Simulation summary

SnTeSe in Pmn21
functional: DFT-r2SCAN
average volume per atom: 31.9 Å³/atom

ZnNi6W in P4/mmm, #123, biaxially strained by +2% in the (001) plane
functional: DFT-r2SCAN
average volume per atom: 11.4 Å³/atom

Mn2Al3In in Fmmm
functional: PET-OMat-S (machine-learned potential)
average volume per atom: 17.3 Å³/atom

SrNb2Ir2 in I4/mmm
functional: vdW-DF3-opt2
average volume per atom: 21.1 Å³/atom

wurtzite ZnSe in P63mc, +0.5% uniaxial strain along [11-20]
functional: DFT-r2SCAN
average volume per atom: 22.8 Å³/atom
experimental value: unstrained ZnSe (P63mc): volume = 22.39 Å³/atom (diffraction)

MgBa2S2Cl2 in I4/mmm, #139
functional: PET-OMat-S+D3(BJ) (machine-learned potential)
average volume per atom: 27.4 Å³/atom

Ca2ZnNAs in P21/m
functional: DFT-PBEsol
average volume per atom: 19.1 Å³/atom

RhAgTl2H6 in P-3m1, #164
functional: DFT-PBEsol
average volume per atom: 13.2 Å³/atom

LuCaS2 in P4/mmm, #123
functional: DFT-r2SCAN
average volume per atom: 20.8 Å³/atom

CaCl2 in Fm-3m, #225
functional: mBEEF
average volume per atom: 25.9 Å³/atom
experimental value: CaCl2 (Pnnm): volume = 28.09 Å³/atom (diffraction)

Ca3N2 in P-3m1
functional: DFT-PBEsol
average volume per atom: 16.9 Å³/atom

AlSbF6 in C2/m, #12
functional: DFT-r2SCAN
average volume per atom: 14.6 Å³/atom